Compound  Symmetry  System  Functional  Remark  Result  experiment
WZ aluminium arsenide  -  uniaxial strain ∥ [1-100]: -0.75%  GFN1-xTB (tight binding)  without LO-TO splitting  top zone-centre optical mode 345 1/cm  unstrained AlAs (zinc blende, F-43m): highest zone-centre phonon = 363 cm⁻¹ (Raman)
CuPt-ordered GaInSb₂  -  -  GGA-PBEsol  -  volume 31.6 Å^3/atom  -
CaCl2  -  sheet, +3% uniaxial strain in its plane, at right angles to a shortest lattice vector  r2SCAN+D3(BJ)  -  ionization potential 8.50 eV  -
BeO  F-43m  +0.8% biaxial strain in the (111) plane  WC  -  E_strained − E_unstrained 1.417 meV/atom; mean in-plane normal stress in the tension-positive convention 4.241 GPa  -
InGa2PSb2  I-4m2  -  r²SCAN  -  theoretical bandgap 0.30 eV  -
MoW  Cmmm  +1.6% biaxial strain parallel to (100)  EAM (force field)  without LO-TO splitting  top zone-centre optical mode 254 1/cm  -
SnGe  P6₃mc  -  GGA-PBEsol  -  Voigt–Reuss–Hill shear modulus 31.82 GPa; Hill-averaged Young's modulus 79.56 GPa; C11 99.76 GPa; C12 34.81 GPa; C13 23.00 GPa; C33 116.5 GPa  -
γ-copper monobromide  -  uniaxial strain ∥ [111]: -1%  optB86b-vdW  -  theoretical Eg (direct) 0.459 eV  unstrained CuBr (cubic, F-43m): band gap = 2.94 eV (293 K)